First-principles data

C9H3Cl2NO2S (C2/c), at 3 GPa; r2SCAN+D3(BJ); atomic volume: 11 Å3/atom; vs lab value: C9H3Cl2NO2S (C2/c) at ambient pressure: volume = 13.11 Å³/atom (120 K, diffraction)
MgZn7S4Se4 (P3m1); DFT (PBEsol); atomic volume: 21 Å3/atom
CoPd4In (Cmmm); r2SCAN+rVV10; atomic volume: 15 Å3/atom
In2PSb (P-4m2), at 3 gigapascals; DFT (LDA); atomic volume: 22 Å3/atom
HfSi3C4 (P-43m), Imm2 order with 50% unlike pairs; hybrid DFT (HSE06); atomic volume: 12 Å3/atom
RhCo5Ni4 (P3m1), (0001) biaxial strain, ε = -1.5%; MACE-MPA-0 (machine-learned potential); atomic volume: 11 Å3/atom
Mg4ZnSeTe4 (Cm), (001) biaxial strain, ε = +1.5%; SevenNet-l3i5+D3(BJ) (machine-learned potential); atomic volume: 31 Å3/atom
Sn5STe4 (R-3m), (10-10) biaxial strain, ε = -1%; SevenNet-0 (machine-learned potential); atomic volume: 31 Å3/atom
ZrNi2In5 (I4/mmm); DFT (PBEsol); atomic volume: 18 Å3/atom
W4S2Se5Te (P3m1); DFT (LDA); atomic volume: 19 Å3/atom
CsMg2Cd2As3 (P-4m2); PET-MAD-S 1.6+D3(BJ) (machine-learned potential); atomic volume: 27 Å3/atom
Sc4PtCu2Ga (R-3m); HSE12s; atomic volume: 18 Å3/atom